Computed values

Task: estimate the ωB97X result for monoclinic Bi3SbS3Te3 (space group Pm) (uniaxially strained by -0.8% along [010]).
Answer: calculated band gap 4.77 eV

Q: What does GGA-PBEsol give for tetragonal hafnium zirconium lead oxide (Hf2ZrPbO8) (space group I-4)?
A: The calculated band gap is 2.14 eV.

Task: estimate the vdW-DF3-opt2 result for monoclinic Zr3Ti6C2N (space group C2/m).
Answer: calculated band gap 0.00 eV

Q: What does HSE give for HP-Bi2O3?
A: The calculated band gap is 2.73 eV.
As measured, Bi2O3 (phase not stated) has a band gap of 2.8 eV (300 K, direct).

Q: What does HSE06+D3(BJ) give for trigonal ZrTaSeTe3 (space group P3m1) ((0001) biaxial strain, ε = +1%)?
A: The calculated band gap is 0.00 eV.

Task: estimate the AM05 result for trigonal Cd2STe (space group P3m1).
Answer: calculated band gap 0.15 eV

Q: What does GLLB-SC give for tetragonal SiO2 (space group I41/amd)?
A: The calculated band gap is 9.83 eV.
Measurements on SiO2 (amorphous, fused silica) find a band gap of 9.0 eV (298 K).

Q: What does PBEsol+DMFT give for cubic ruthenium silicide (Ru3Si) (space group Fm-3m)?
A: The calculated band gap is 0.00 eV.

Task: estimate the B1WC result for Ge2BiSbS5 (space group Cm) (on the lattice of Ge2BiSbSe5).
Answer: calculated band gap 1.17 eV

Q: What does HSE give for hexagonal ReIn intermetallic (space group P6/mmm) (with the lattice vectors of MnIn)?
A: The calculated band gap is 0.00 eV.

Q: What does HISS+SOC give for cubic CaCu2In intermetallic (space group Fm-3m)?
A: The calculated band gap is 0.00 eV.

Q: What does TASK give for hexagonal magnesium zinc oxide (MgZnO2) (space group P-6m2)?
A: The calculated band gap is 2.81 eV.
Experiment gives Mg0.5Zn0.5O (alloy) a band gap of 4.5 eV (film, metastable solid solution).

Task: estimate the r²SCAN result for rhombohedral lead tin oxide (PbSnO3) (space group R-3c).
Answer: calculated band gap 2.25 eV
As measured, PbSnO3 (Fd-3m) has a band gap of 2.8 eV (powder, UV-vis diffuse reflectance).

Task: estimate the r²SCAN+D4 result for orthorhombic Zn2SiO4 (space group Cmc21).
Answer: calculated band gap 3.07 eV
When Zn2SiO4 (willemite, R-3) is measured, the band gap is 5.4 eV.

Task: estimate the HSE12s result for monoclinic IrAgCu3 intermetallic (space group Cm) (+3.6% (001) biaxial strain, out-of-plane dimension fixed).
Answer: calculated band gap 0.00 eV

Q: What does HISS give for tetragonal nickel silicide (NiSi2) (space group I4/mcm) (with the lattice vectors of NiAl2)?
A: The calculated band gap is 0.00 eV.

Q: What does PBEsol+D3(BJ) give for wurtzite ZnTe (space group P63mc)?
A: The calculated band gap is 1.48 eV.
Experimentally, ZnTe (P63mc) has a band gap of 2.3 eV (nanostructure, micro-photoluminescence of single nanowires at room temperature).

Task: estimate the HSE result for NbZr2C (space group Cmcm) (+2% biaxial strain in the (010) plane).
Answer: calculated band gap 0.00 eV

Q: What does ωB97X give for trigonal Al2Tl2SSe3 (space group P3m1)?
A: The calculated band gap is 4.10 eV.

Task: estimate the HISS result for cubic tantalum gallium silicide (Ta6GaSi) (space group Pm-3).
Answer: calculated band gap 0.00 eV

Q: What does HSE give for wurtzite GaN (under +4.5% shear between [0001] and [1-100])?
A: The calculated band gap is 3.07 eV.
When unstrained GaN (P63mc) is measured, the band gap is 3.4 eV (bulk).

Q: What does AM05+U give for monoclinic Cu2CdSiS2Te2 (space group C2)?
A: The calculated band gap is 0.90 eV.

Q: What does DFT-LDA give for tetragonal scandium manganese silicide (ScMn2Si2) (space group I4/mmm)?
A: The calculated band gap is 0.00 eV.

Task: estimate the HSE result for monoclinic Ba2La2Ag2SeS5 (space group Cm).
Answer: calculated band gap 2.15 eV

Task: estimate the r²SCAN+rVV10 result for In6SbAs5 (space group Cm).
Answer: calculated band gap 0.00 eV

Task: estimate the DSH result for tetragonal NaCdPO4 (space group I-4).
Answer: calculated band gap 7.63 eV

Q: What does GGA-PBEsol give for monoclinic cadmium zirconium oxide (Cd2Zr3O8) (space group C2/m)?
A: The calculated band gap is 3.21 eV.

Task: estimate the HSE result for monoclinic indium bismuth oxide (InBiO4) (space group P2/c).
Answer: calculated band gap 1.28 eV

Q: What does HSE give for tetragonal Ba2HFI2 (space group P-4m2) (with the lattice vectors of Ba2HFBr2)?
A: The calculated band gap is 4.35 eV.

Task: estimate the HISS result for cubic Co2FeAl intermetallic (space group Fm-3m) ((001) biaxial strain, ε = -2%).
Answer: calculated band gap 0.00 eV

Task: estimate the HSE result for rhombohedral strontium magnesium thallium chloride (SrMgTl2Cl6) (space group R-3).
Answer: calculated band gap 5.38 eV

Task: estimate the PBE0 result for trigonal In5AlP4Sb2 (space group P3m1) (uniaxially strained by -1.5% along [1-100]) (remark: doubtful).
Answer: calculated band gap 0.33 eV